compound & symmetry & case & experiment & functional & remark & result \\
\hline
MnCdB4H16 & Cmm2 & on the lattice of MgCdB4H16 & - & GGA-PBEsol & - & mean distance to the closest neighbouring atom 1.305 Å; average Mn-site bond length (12 nearest neighbors) 2.189 Å \\
MgCd$_{3}$Zn$_{3}$O$_{7}$ & Cm & -1.6% uniaxial strain along [001] & - & revPBE+D3 & - & effective mass of electrons 0.13 m0 \\
Cr$_{2}$MoN$_{3}$ & P$\bar{3}$m1 & - & - & SevenNet-0 (machine-learned potential) & - & stiffness matrix element C44 68.96 GPa; ν$_{H}$ 0.449; longitudinal wave velocity of the polycrystalline aggregate 6.973 km/s; transverse wave speed c$_{T}$ in a polycrystalline solid 2.125 km/s; elastic Debye temperature θ$_{D}$ 345.0 K \\
MgGeO$_{2}$ & P4/nmm & - & - & WC & doubtful: it includes the strain energy of another functional's geometry & E$_{f}$ -1.66 eV atom⁻¹ \\
tetragonal lead(II) titanate & - & -1% biaxial strain in the (001) plane & unstrained PbTiO3 (macedonite, tetragonal, P4mm): density 7.82 g/cm³ (natural mineral); unstrained PbTiO3 (tetragonal perovskite, P4mm): a = 3.902, c = 4.143 Å & GGA-PBEsol & - & cell parameter a 3.830 Å; unit-cell parameter c 4.367 Å; mass per unit volume 7.857 g/cm3; mean distance to the closest neighbouring atom 1.987 Å; minimum distance from O to its nearest neighbors 1.762 Å; longest O–neighbour distance in the first coordination sphere 1.960 Å \\
PdPt & P4/mmm & on the lattice of NiPt & - & EAM (force field) & - & lowest optical-branch frequency at the BZ center (negative for an imaginary mode) 175.0 cm-1 \\
ordered CdS$_{0.5}$Se$_{0.5}$ & P3m1 & - & - & PBE+D4 & - & harmonic average of the effective mass of holes over crystal directions 0.253 m0 \\
Cd2CaN2 & I4/mmm & - & - & MACE-MPA-0 (machine-learned potential) & - & lowest optical-branch frequency at the BZ center (negative for an imaginary mode) -60.49 cm-1 \\
NbBGe$_{2}$ & P3m1 & - & - & DFT-LDA & - & average volume per atom 16.2 A^3/atom \\
CsFeCrF$_{6}$ & Imma & - & - & r²SCAN & - & largest single-site spin moment (m$_{max}$) 3.740 μ_B \\
In2NAs & P3m1 & - & - & PET-OMAD-S (machine-learned potential) & - & average volume per atom 21.4 A^3/atom \\
diantimony tritelluride & Pnma & +3% biaxial strain in the (100) plane & unstrained Sb2Te3 (R-3m): volume 31.24 Å³/atom (diffraction) & PBE+D3(BJ) & - & average volume per atom 32.6 A^3/atom \\
Sb$_{2}$SeTe$_{2}$ & Cm & - & - & PBE+D3(BJ) & - & E$_{f}$ -0.12 eV atom⁻¹ \\
CaFCl & P6$_{3}$/mmc & +1% biaxial strain in the (11-20) plane & - & PET-OMAD-S (machine-learned potential) & - & strain energy 0.812 meV/atom; mean in-plane stress (negative in compression) 0.728 GPa \\
VPtTe$_{4}$ & P2/m & -3% biaxial strain in the (001) plane & - & PBE+D3(BJ) & - & total magnetic moment per atom 0.28 μB/atom \\
WMoSe4 & P-6m2 & - & - & r2SCAN+rVV10 & - & mass per unit volume 7.951 g/cm3; mean distance to the closest neighbouring atom 2.532 Å; cell parameter a 3.307 Å; unit-cell parameter c 13.13 Å; average Se-site bond length (3 nearest neighbors) 2.532 Å \\